Computed values

With WC, we obtain for the (100) facet of FeCoNi intermetallic (I4mm) (film 6.1 angstroms in thickness) a net magnetic moment μ of 1.74 Bohr magnetons per atom.
With DFT (PBE), we obtain for the (10-10) facet of NbRu3Al2 intermetallic (P-3m1) (film 15.0 angstroms in thickness) a DOS within ~0.2 eV of EF of 0.570 states/eV per atom.
With DFT (PBE), we obtain for a Sn_Ga center (site 2 of 4) in ordered GaAs0.75Sb0.25 (R3m) (with 25% tin) an a of 4.196 angstrom, a length of lattice vector c of 43.15 angstrom, an average of the 4 shortest interatomic distances from the doping site of 2.840 angstrom and a relative change in volume per atom of 8.324 %.
With DFT-LDA, we obtain for ordered InSb0.25As0.75 (P-43m) (remark: doubtful: it includes the strain energy of another functional's geometry) an energy of mixing ΔE_mix (reference states: InSb and InAs, both in space group F-43m) of 17.32 meV per atom.
Calculations on a Br_Se center in SnWS3Se (P3m1) (1/4 substitution) with DFT-LDA (remark: doubtful: it includes the strain energy of another functional's geometry) yield a ΔE_sub of 0.38 eV.
With PW91, we obtain for the (100) surface of Sr2HfRuO6 (I4/m) (11.2 Å film) a DOS within ~0.2 eV of EF of 0.209 states/eV per atom, a spin polarization near EF of -99.26 % and a largest atomic spin magnetic moment of 1.340 μ_B.
With SevenNet-l3i5 (machine-learned potential), we obtain for a N_O center in CdO (cadmium oxide) (Fm-3m) (1/16 substitution) a ΔE_sub of 4.01 eV.
In experiments on Mg0.2Zn0.8O (alloy, wurtzite, P63mc), the optical gap is 3.75 eV (film, 300 K, nominal composition, Mg fraction 0.1725 by EDX, Tauc plot of absorption). With HSE06 hybrid DFT, we obtain for ordered Mg0.2Zn0.8O (I-4) a theoretical maximum bandgap in the neighbourhood of the Fermi energy of 2.925 eV and a theoretical HOMO-LUMO energy gap ΔEHL of 2.925 eV.
Measurements on AgBiCr2O8 (I-4) find a volume of 12.94 Å³/atom (diffraction). Calculations on AgBiCr2O8 (silver bismuth chromium oxide) (I-4) with DFT (PBEsol) yield a cell volume per atom of 12.2 Å^3/atom.
As measured, Zr0.5Ti0.5O2 (alloy, Pbcn) has a band gap of 3.65 eV (diffuse reflectance at room temperature). Calculations on ordered Zr0.5Ti0.5O2 (I-4m2) with DFT (PBE) yield a theoretical band-gap energy of 2.25 eV.
With DFT-LDA, we obtain for the (100) surface of Fe3Co (Pmma) (4.0 Å film) a DOS within ~0.2 eV of EF of 1.093 states/eV per atom, a spin polarization near EF of -46.60 % and a largest atomic spin magnetic moment of 2.709 μ_B.
With DFT (PBEsol), we obtain for the (11-20) facet of L11 NiCu (R-3m) (film 7.5 angstroms in thickness) a theoretical band-gap energy of 0.00 eV.